Computed values

With PBEsol, we obtain for Cd2SeTe (P-4m2) a cell volume per atom of 31 Å³ per atom.
Calculations on CuZr (Cm) with PET-MAD-S 1.6 (machine-learned potential) yield a cell volume per atom of 17 Å³ per atom.
With PBE+U, we obtain for Y3VO7 (C2221) a cell volume per atom of 13 Å³ per atom.
Calculations on K2CuSb (Cmcm) (+2% biaxial strain in the (001) plane) with PET-OMAD-S (machine-learned potential) yield a cell volume per atom of 32 Å³ per atom.
As measured, TiO2 (P42/mnm) has a volume of 10.39 Å³/atom (300 K, diffraction). With PBEsol, we obtain for titania (P6222) a cell volume per atom of 20 Å³ per atom.
Calculations on MgZnZr4O10 (Amm2) with PBE yield a cell volume per atom of 14 Å³ per atom.
Calculations on CdZnO2 (Cm) (ordering with Cm symmetry, 44% of pairs unlike) with PBEsol yield a cell volume per atom of 14 Å³ per atom.
Experimentally, LaTaO4 (Cmc21) has a volume of 13.70 Å³/atom (diffraction). Calculations on orthorhombic lanthanum tantalate with MACE-MPA-0 (machine-learned potential) yield a cell volume per atom of 14 Å³ per atom.
Calculations on HfMoN2 (P-6m2) (ε_biax = +0.5% in the (11-20) plane) with CHGNet 0.3.0 (machine-learned potential) yield a cell volume per atom of 11 Å³ per atom.
Calculations on BaCaTi2O6 (Amm2) (ε_biax = -0.5% in the (001) plane) with PET-MAD-S 1.6 (machine-learned potential) yield a cell volume per atom of 12 Å³ per atom.
With PBEsol, we obtain for Al4SbAs3 (P-43m) (ε_biax = +0.75% in the (001) plane) a cell volume per atom of 25 Å³ per atom.
With PBE, we obtain for Al5AsSb4 (Imm2) a cell volume per atom of 29 Å³ per atom.
Calculations on WNb3Mo2C3 (P3m1) with r2SCAN yield a cell volume per atom of 13 Å³ per atom.
Calculations on Hf2Ti2VN5 (I4/mmm) (at 16 GPa) with PBEsol yield a cell volume per atom of 10 Å³ per atom.
Experimentally, SiO2 (Cc) has a volume of 14.74 Å³/atom (diffraction). Calculations on silicon dioxide (Cc) with PBEsol yield a cell volume per atom of 16 Å³ per atom.
Calculations on HfW2CrN2 (P4mm) with LDA yield a cell volume per atom of 11 Å³ per atom.
With LDA, we obtain for SnPbSeTe (Pmm2) a cell volume per atom of 29 Å³ per atom.
With SevenNet-0 (machine-learned potential), we obtain for scandium niobate (P-4m2) (P = 6 GPa) a cell volume per atom of 10 Å³ per atom.
With PBEsol, we obtain for LuGaO3 (P63cm) a cell volume per atom of 12 Å³ per atom.
In the lab, unstrained BaTiO3 (R3m) shows a volume of 12.84 Å³/atom (diffraction). With MACE-MPA-0 (machine-learned potential), we obtain for rhombohedral barium titanium oxide (R3m) (ε_biax = +3% in the (0001) plane) a cell volume per atom of 14 Å³ per atom.
With r2SCAN, we obtain for KLaTi2O6 (Pmm2) a cell volume per atom of 12 Å³ per atom.
In experiments on CoTa2O6 (P42/mnm), the volume is 11.43 Å³/atom (diffraction). With PBEsol, we obtain for trirutile cobalt tantalate (spins antiparallel between neighbouring (001) planes) a cell volume per atom of 11 Å³ per atom.
Calculations on Ag2ZnIn2S5 (P3m1) (ε_biax = +4.5% in the (0001) plane) with PBE+D3(BJ) yield a cell volume per atom of 25 Å³ per atom.
With PBE+D3(BJ), we obtain for Zn2SSe (P3m1) a cell volume per atom of 22 Å³ per atom.